| Crystal | Symmetry | System | Method | Remark | Result | experiment |
|---|---|---|---|---|---|---|
| K2LiP | R3m | - | PBEsol | doubtful: two programs disagree under PBEsol | V/N 28 Å^3/atom | - |
| SnO2 | Pbca | +0.5% biaxial strain parallel to (001) | r2SCAN | - | lowest optical phonon frequency at Γ (imaginary shown as negative) 87.63 cm^-1 | - |
| Sc2InAlN4 | Cmmm | -3% biaxial strain parallel to (100) | HSE06 | - | calculated band gap 1.8 eV | - |
| SrYAl3Ga | R3m | - | SevenNet-l3i5 (machine-learned potential) | - | ΔEf -0.4 eV per atom | - |
| AgYAl4 | Immm | with the lattice vectors of MgYAl4 | WC | - | calculated band gap 0.0 eV | - |
| AgAuGa2Se4 | I-4 | - | PET-OMat-S (machine-learned potential) | - | Hill-averaged shear modulus GH 14.00 GPa; Hill Young's modulus EH 38.65 GPa; single-crystal elastic constant C11 71.51 GPa; single-crystal elastic constant C12 48.96 GPa; single-crystal elastic constant C13 45.62 GPa; single-crystal elastic constant C33 64.83 GPa | - |
| Ca2CuO3 | Immm | -3% uniaxial strain along [100], other dimensions held | PET-OMat-S (machine-learned potential) | - | energy difference ΔE with respect to the unstrained lattice 6.421 meV per atom; applied uniaxial stress (σ > 0 for tension) -5.546 GPa | - |
| zincblende CdS | - | - | rev-vdW-DF2 | - | V/N 26 Å^3/atom | volume = 24.81 Å³/atom (diffraction) |
| LiY2Ag | P4/mmm | - | HSE06 | - | incompressibility 45 GPa | - |
| Cd4BeSeTe4 | I-4m2 | - | HSE06 | - | V/N 31 Å^3/atom | - |
| CsRb4AgO2Te | P4/mmm | - | AM05 | doubtful: it includes the strain energy of another functional's geometry | ΔE_mix vs. P4/mmm Cs5AgO2Te and P4/mmm Rb5AgO2Te 0.851 meV per atom | - |
| ZnSe | - | uniaxial strain ε = -1.5% along [111] | PET-MAD-S 1.6 (machine-learned potential) | - | κl,avg (300 K) 22.61 W m-1 K-1; phonon thermal conductivity κph in the plane normal to c at 300 K 22.24 W m-1 K-1; lattice thermal conductivity in the c direction at 300 K 23.33 W m-1 K-1; mean κ_lat of the monoisotopic crystal at T = 300 K 24.05 W m-1 K-1 | unstrained ZnSe (F-43m): thermal conductivity = 19 W/(m K) (298 K), thermal conductivity = 0.19 W/(cm K) (300 K, lattice part) |
| In3Al2N3P2 | R3m | on the lattice of Ga3Al2N3P2 | PBEsol | - | density of states N(E) averaged over approximately EF ± 0.2 eV 0.093 states/eV per atom | - |
| Ge5C3 | R3m | - | HSE06 | - | incompressibility 72 GPa | - |
| CoNi3In4 | Im-3m | - | r2SCAN | - | mass density 9.469 g/cm³; avg. NN distance rNN 2.704 Å; a 6.245 Å; avg. NN distance at the Co site (8 neighbors) 2.704 Å | - |
| GaSnSe3 | P-31m | (0001) in-plane biaxial strain of +1.5%, no out-of-plane cell relaxation | HISS | - | calculated band gap 0.6 eV | - |